Computed values

When Nb4Cu2O11 (space group Cc) is calculated with r2SCAN meta-GGA, the theoretical density is 5.30 g/cc, the signed distance to the hull of all other phases (positive above) is 39 meV/atom and the crystal binding energy relative to isolated atoms is 6.24 eV per atom. We ran r2SCAN meta-GGA on SnZnOs4Ta2 (1 1 3) (space group P4/mmm) and found that its specific surface energy is 2.74 J m⁻². We ran r2SCAN+rVV10 on Cs2ScReC6N6 (space group Fm-3m) and found that its G-modulus is 19 GPa and its Young's modulus is 52 GPa. When V4CaO10 (space group Pmm2) is calculated with r2SCAN+U, the bulk modulus is 61 GPa. We ran HSE06 hybrid DFT on SiP6SeCl2 (space group P21/c) and found that its calculated lowest direct bandgap is 0.91 eV and its calculated Eg (with SOC) is 0.91 eV. We ran r2SCAN meta-GGA on Tl8SeSBr4 (space group I-4) and found that its theoretical density is 7.39 g/cc, its signed distance to the hull of all other phases (positive above) is 51 meV/atom and its crystal binding energy relative to isolated atoms is 2.67 eV per atom. When Ti2V2W2Zn (space group I4/mmm) is calculated with DFT-LDA, the theoretical density is 10.48 g/cc, the signed distance to the hull of all other phases (positive above) is 35 meV/atom and the D(EF) is 1.09 per eV per atom. When Mn3FeS4 (space group P-3m1) is calculated with r2SCAN meta-GGA, the theoretical density is 4.39 g/cc and the crystal binding energy relative to isolated atoms is 4.19 eV per atom. When BeP2 (space group P21/c) (carriers: electrons) is calculated with PBEsol, with the gap widened to HSE06's, the electronic dielectric constant with a scissor shift to the HSE06 band gap is 8.3 and the static dielectric constant with the band gap corrected to the HSE06 value is 8.5. When Ni3SiO6 (space group R3) (gap: HSE06, wavelength: 589, thickness: 500) is calculated with r2SCAN+U with independent particles and HSE06's gap, where absorption reaches 1 per μm (remark: by direct transitions alone, 0.05 eV above the indirect gap), the optical absorption edge taken at α = 1 μm⁻¹ is 2.36 eV. When Tc2VTi (space group Fm-3m) is calculated with r2SCAN meta-GGA, the intrinsic resistivity at 300 K is 9.0 μΩ·cm. When MgMoO4 (space group R-3c) is calculated with r2SCAN meta-GGA, the volume per atom is 14.9 Å3/atom. When MgMoO4 (C2/m) is measured, the volume is 13.23 Å³/atom (293 K, diffraction). We ran r2SCAN meta-GGA on wurtzite aluminum antimonide (21-30) and found that its specific surface energy is 0.59 J m⁻². When MoNb4Ti2Hf (1 1 0) (space group C2/m) is calculated with r2SCAN meta-GGA, the specific surface energy is 2.33 J m⁻². When strontium fluoride (space group P6_3/mmc) is calculated with HSE06+D3, the calculated band gap is 6.87 eV. When SnAl2ZnP4 (space group I-4) (temperature: 300) is calculated with r2SCAN+rVV10, the κL along the highest-κ direction at 300 K (r2SCAN, BTE) is 30.90 W/m·K, the average lattice thermal conductivity κL at 300 K without isotope scattering (Boltzmann transport equation, r2SCAN) is 32.05 W/m·K, the four-phonon contribution to the total scattering rate of heat-carrying phonons at 300 K (BTE, r2SCAN) is 6.3 %, the Λ at κ_cum/κL = 0.5 (r2SCAN phonon BTE, 300 K) is 784.8 nm, the lattice thermal conductivity along the a axis at 300 K from the Boltzmann transport equation with r2SCAN is 30.80 W/m·K and the κL along b at 300 K (r2SCAN, phonon BTE) is 30.80 W/m·K. When VBeF4 (space group Cmcm) is calculated with r2SCAN+rVV10, with HSE06's ε∞, the maximum zone-center phonon frequency with LO-TO splitting is 985 cm^-1 and the total width of the hyperbolic bands is 461 cm^-1. When BiYBa2O6 (space group R-3) is calculated with r2SCAN meta-GGA, the volume per atom is 15.9 Å3/atom. Measurements on BiYBa2O6 (Fm-3m) find a volume of 15.73 Å³/atom (diffraction). We ran r2SCAN meta-GGA on chalcopyrite CuBSe2 (space group I-42d) (temperature: 300) and found that its phonon thermal conductivity along the c axis at 300 K from r2SCAN Boltzmann transport calculations is 7.91 W/m·K. When MoNbN2 (space group P-6m2) is calculated with r2SCAN meta-GGA, the total magnetic moment per atom is 0.00 μB/atom. When AgSbTe3 (space group R3m) is calculated with DFT (PBEsol), the electron-phonon-coupling-weighted log-average phonon energy is 8.2 meV, the London magnetic penetration depth of the defect-free crystal is 40 nm, the clean-limit coherence length is 203 nm, the spread of SC gap Δ(k) over the FS is 36 % and the λ⟨ω²⟩ is 72 meV². We ran r2SCAN+rVV10 on NbAl3O6 (space group P6_3/mmc) and found that its G-modulus is 133 GPa and its Young's modulus is 338 GPa. We ran Boltzmann equation in r2SCAN+U on copper(II) pyrovanadate (space group Pnma) (temperature: 300) (remark: without scattering by spins) and found that its average lattice thermal conductivity at 300 K from the Boltzmann transport equation with r2SCAN+U is 1.71 W/m·K, its κ_lat along the lowest-conductivity axis (T = 300 K, BTE, r²SCAN+U) is 1.60 W/m·K and its lattice thermal conductivity anisotropy κ_max/κ_min at 300 K (r2SCAN+U, BTE) is 1.11. When Hg2MgEr (space group Fm-3m) is calculated with r2SCAN meta-GGA, the formation energy per atom is -0.52 eV per atom.